formula  symmetry  system  theory  remark  result  experiment
alpha-Si<sub>3</sub>N<sub>4</sub>  -  +3% biaxial strain in the (0001) plane, other dimensions held  LDA  -  calculated smallest valence-to-conduction band gap at the same k-point 4.123 eV  unstrained Si3N4 (P31c): optical gap 5.6 eV (powder, diffuse reflectance edge)
KNaPdF<sub>4</sub>  No. 42  -  SevenNet-l3i5+D3(BJ) (machine-learned potential)  -  largest normal-mode wavenumber at the simulation cell's Brillouin-zone center 418.6 1/cm  -
In<sub>2</sub>PI  No. 187  at 1 GPa  revPBE  -  calculated E<sub>gap</sub> 0.31 eV  -
Fe<sub>4</sub>SnGe<sub>7</sub>  No. 38  -  LDA  -  calculated E<sub>gap</sub> 0.00 eV  -
In<sub>6</sub>GaAlN<sub>8</sub>  No. 6  at 9 GPa  PET-MAD-S 1.6 (machine-learned potential)  -  V/N 13.6 Å^3/atom  -
ZrTi<sub>3</sub>N<sub>4</sub>  No. 139  -  r2SCAN  doubtful: it includes the strain energy of another functional's geometry  formation energy from the elements -1.91 eV/atom  -
GeSi<sub>3</sub>O<sub>8</sub>  No. 71  +1.5% biaxial strain in the (010) plane  PBEsol  -  longest Si–neighbour distance in the first coordination sphere 1.902 Å; lattice strain perpendicular to the (010) planes -0.494 %  -
InNaO  No. 123  -  r2SCAN  -  density of states N(E) averaged over approximately E<sub>F</sub> ± 0.2 eV 0.204 states/eV per atom; ⟨v<sub>F</sub>⟩ 5.845 10⁵ m/s  -